Computed values

WSeS (P-6m2), temperature: 300 | r2SCAN+D4 | lattice thermal conductivity along the c axis at 300 K (BTE, r2SCAN) 1.15 W/m·K
orthorhombic NiPtS$_{2}$ (Pmna), temperature: 300 | r2SCAN meta-GGA | lattice thermal conductivity along the c axis at 300 K (BTE, r2SCAN) 40.28 W/m·K
Cs4PbSi3 (P-43n), temperature: 300 | r2SCAN meta-GGA | lattice thermal conductivity along the c axis at 300 K (BTE, r2SCAN) 0.23 W/m·K
orthorhombic PdPt$_{2}$S$_{3}$ (Pmmm), temperature: 300 | r2SCAN meta-GGA | lattice thermal conductivity along the c axis at 300 K (BTE, r2SCAN) 29.48 W/m·K
stannite Cu$_{2}$ZnSiTe$_{4}$ (I$\bar{4}$2m), temperature: 300 | r2SCAN meta-GGA | lattice thermal conductivity along the c axis at 300 K (BTE, r2SCAN) 7.32 W/m·K
tetragonal LuSc$_{5}$Au$_{6}$Sb$_{8}$ (I$\bar{4}$), temperature: 300 | r2SCAN+rVV10 | lattice thermal conductivity along the c axis at 300 K (BTE, r2SCAN) 1.08 W/m·K
tetragonal Zn$_{4}$PdO$_{5}$ (P4$_{2}$/mmc), temperature: 300, grain: 20 | r2SCAN meta-GGA | lattice thermal conductivity along the c axis at 300 K (BTE, r2SCAN) 17.14 W/m·K
InGa4N5 (I-4), temperature: 300 | r2SCAN meta-GGA | lattice thermal conductivity along the c axis at 300 K (BTE, r2SCAN) 79.43 W/m·K; vs experiment: InGa4N5 (alloy, P63mc): thermal conductivity = 4.7 W/(m K) (film, doped, 125 nm, along c, 295 K, time-domain thermoreflectance)
MgCdCl4 (P2/m), temperature: 300 | r2SCAN+rVV10 | lattice thermal conductivity along the c axis at 300 K (BTE, r2SCAN) 1.23 W/m·K
triclinic Zn$_{11}$SiSb$_{9}$As (P1), temperature: 300 | r2SCAN meta-GGA | lattice thermal conductivity along the c axis at 300 K (BTE, r2SCAN) 1.47 W/m·K
orthorhombic TiSnO$_{4}$ (Cmm2), temperature: 300 | r2SCAN meta-GGA | lattice thermal conductivity along the c axis at 300 K (BTE, r2SCAN) 17.37 W/m·K
monoclinic PdVB$_{5}$P$_{6}$O$_{26}$ (P2), temperature: 300 | r2SCAN meta-GGA | lattice thermal conductivity along the c axis at 300 K (BTE, r2SCAN) 14.65 W/m·K
Li2ThP2 (P-3m1), temperature: 300, grain: 50 | r2SCAN+rVV10 | lattice thermal conductivity along the c axis at 300 K (BTE, r2SCAN) 6.29 W/m·K | lattice thermal conductivity relative to bulk for a grain size of 50 nm at 300 K (dispersion-corrected r2SCAN) 43 %
monoclinic HfZrS$_{6}$ (Pm), temperature: 300 | r2SCAN+rVV10 | lattice thermal conductivity along the c axis at 300 K (BTE, r2SCAN) 1.69 W/m·K
tetragonal ZnBe$_{4}$Te$_{5}$ (I$\bar{4}$), temperature: 300 | r2SCAN meta-GGA | lattice thermal conductivity along the c axis at 300 K (BTE, r2SCAN) 22.06 W/m·K
tetragonal AgHg$_{2}$GaTe$_{4}$ (I$\bar{4}$2m), temperature: 300 | r2SCAN+rVV10 | lattice thermal conductivity along the c axis at 300 K (BTE, r2SCAN) 0.41 W/m·K